* diamond-cubic Ge in Fd-3m: GGA-PBE atomic volume 24.2 Å³ per atom [experiment: volume 22.64 Å³/atom (298 K, diffraction)]
* InBr in Cmcm, +1% uniaxial strain along [100]: rev-vdW-DF2 atomic volume 32.3 Å³ per atom [experiment: unstrained InBr (Cmcm): volume 32.67 Å³/atom (diffraction)]
* PbSrSn2O6 in P4/mmm: SevenNet-0 (machine-learned potential) atomic volume 14.0 Å³ per atom
* In2GaP2As in P3m1: rSCAN atomic volume 24.8 Å³ per atom